First-principles data

formula	space group	case	method	average volume per atom [Å3/atom]	experiment
silica	Pccn, no. 56	+2% biaxial strain in the (100) plane	PET-OMAD-S+D3(BJ) (machine-learned potential)	13.9	unstrained SiO2 (P3221): volume 12.56 Å³/atom (diffraction)
A15 Mo3Ir	-	-1.5% biaxial strain in the (110) plane	GGA-PBEsol	14.9	-
ordered CsSnCl1.5Br1.5	P-4m2, no. 115	-	PET-OMat-S (machine-learned potential)	38.6	-
Au3Cl2Br	Immm, no. 71	-	GGA-PBE	27.1	-
Pd4Co2Si3	Amm2, no. 38	-	GGA-PBEsol	12.8	-
ordered InSbSe0.5Te2.5	Cm, no. 8	-	PBE+D3(BJ)	29.9	-
MgSnO2	P4mm, no. 99	at 4 GPa	PET-MAD-S 1.6+D3(BJ) (machine-learned potential)	15.0	-
Sn4Ge3C	Pm, no. 6	-	PET-OMAD-S (machine-learned potential)	25.0	-
Li2NaPb	Fm-3m	-	GGA-PBEsol	21.0	-
iridium(III) selenide	Pbcn, no. 60	+3% biaxial strain in the (001) plane	SevenNet-0 (machine-learned potential)	18.9	-
copper scandium oxide	R3m, no. 160	-	SevenNet-0 (machine-learned potential)	13.3	CuScO2 (P63/mmc): volume 12.78 Å³/atom (200 K, diffraction)
ordered Sn0.25Ge0.5625Si0.1875	P3m1, no. 156	+3% uniaxial strain along [0001]	GFN1-xTB (tight binding)	26.0	-